DFT results

Q: What does HSE06+D3 give for Ba2PbI6 in P-62m?
A: The calculated E_g is 3.1 eV.

Q: What does r²SCAN+U give for rubidium nickel zirconium fluoride (RbNiZrF7) in Amm2?
A: The calculated E_g is 4.9 eV.

Q: What does HSE06 give for perovskite LaTiO2N in Imma?
A: The calculated E_g is 2.1 eV.

Task: estimate the HSE06 result for francium tin bromide (Fr3SnBr5) in Pnma.
Answer: calculated E_g 3.8 eV

Task: estimate the HSE06 result for lithium zirconium sulfide (Li2ZrS3) in C2/m.
Answer: calculated E_g 2.1 eV

Task: estimate the HSE06 result for RbNaS in P4/nmm.
Answer: calculated E_g 3.4 eV

Task: estimate the r²SCAN result for strontium tantalum chromium boride (SrTaCrB6) in Imm2.
Answer: calculated E_g 0.0 eV

Q: What does r²SCAN give for hafnium copper phosphide (Hf4CuP4) in P-6m2?
A: The calculated E_g is 0.0 eV.

Task: estimate the DD-RSH-CAM with spin-orbit coupling result for K2Ga2GeAs4 in Ibam.
Answer: calculated E_g 1.4 eV

Q: What does HSE06 give for tetragonal BiOI in P4/nmm?
A: The calculated E_g is 2.3 eV.
Experimentally, it has a band gap of 1.9 eV (tetragonal, powder, UV-vis diffuse reflectance).

Q: What does HSE06 give for BaCa2F6 in P-3m1?
A: The calculated E_g is 8.8 eV.

Q: What does PBE give for yttrium beryllium boride (Y3BeB5) in P-62m?
A: The calculated E_g is 0.0 eV.

Q: What does r²SCANh give for lithium bismuth tungsten oxide (LiBiW2O8) in P2/c?
A: The calculated E_g is 3.3 eV.

Task: estimate the r²SCAN+rVV10 result for ScHfN2Cl in P3m1.
Answer: calculated E_g 1.9 eV

Q: What does r²SCAN+U give for Ni2NbO3F3 in Pmn21?
A: The calculated E_g is 3.3 eV.

Q: What does PBE give for sodium lithium niobium oxide (NaLiNb2O6) in P2/m?
A: The calculated E_g is 1.3 eV.